* SiC [Pmma, no. 51], (100) slab, 6.0 Å slab: PBEsol calculated electronic band gap 0.00 eV; vs measured: bulk SiC (phase not stated): band gap 3.3 eV
* Li3N [P6/mmm, no. 191], Ni-on-Li substitution (6-fold site), substituted fraction x = 1/24: PBEsol substitutional energy 1.63 eV
* PbCdSnTe3 [P3m1, no. 156], neutral Pb self-interstitial, 24-atom host supercell: rSCAN density of states within about 0.4 eV of the Fermi energy 0.247 states/eV per atom
* ZrSiC2 [P63mc, no. 186]: r²SCAN cell parameter a 3.307 angstrom, c lattice constant 11.25 angstrom, density ρ 4.466 g/cm^3, mean distance to the closest neighbouring atom 1.974 angstrom, minimum interatomic distance 1.892 angstrom
* Al3P2As [Imm2], (100) surface, 7.8 Å film: PBEsol mean distance to the closest neighbouring atom 2.357 angstrom, slab thickness d between the centres of the outermost atoms 6.497 angstrom, minimum interatomic distance 2.330 angstrom
* Y2HfSiO7 [Cm, no. 8], neutral O monovacancy (site 1 of 5), 33-atom supercell, elemental reference states: PBEsol formation energy E_f 6.72 eV
* hcp In, (0001) slab, 7.9 Å slab: PBEsol calculated electronic band gap 0.00 eV; vs measured: bulk In (I4/mmm): band gap 0 eV (a metal, no gap)
* Mn2CoIrSi2 [Pmc21, no. 26]: revPBE calculated electronic band gap 0.00 eV
* In2PAs [R3m, no. 160], (11-20) slab, 8.5 Å slab: r²SCAN mean distance to the closest neighbouring atom 2.565 angstrom, slab thickness d between the centres of the outermost atoms 7.082 angstrom, minimum interatomic distance 2.516 angstrom
* NiAs-type CrSb, (10-10) slab, 3.4 Å slab: LDA (remark: doubtful: it includes the strain energy of another functional's geometry) surface formation energy 1.26 J m⁻²
* hcp Tb [P63/mmc, no. 194], (0001) slab, 5.8 Å slab: PBE (remark: not the ground state) total magnetic moment per atom 6.34 μB/atom
* RuCoNi2Ge4 [Pm, no. 6], neutral Co monovacancy (site 2 of 2), 32-atom host supercell: PBEsol mean outward relaxation of the nearest neighbours around the defect -0.059 angstrom, largest displacement of a host atom 0.104 angstrom
* Mg3Bi [Pm-3m]: PBEsol density of states within about 0.4 eV of the Fermi energy 0.384 states/eV per atom
* Mg2Cd2SeTe3 [C2, no. 5]: MACE-MPA-0 (machine-learned potential) bulk elastic modulus 35 GPa
* CsSeO4 [I41/amd, no. 141], (001) slab, 14.6 Å slab: PBE density of states within about 0.2 eV of the Fermi energy 1.350 states/eV per atom
* ZrReSi [P-62m, no. 189], (10-10) slab, 18.0 Å slab: PBEsol surface formation energy 3.01 J m⁻²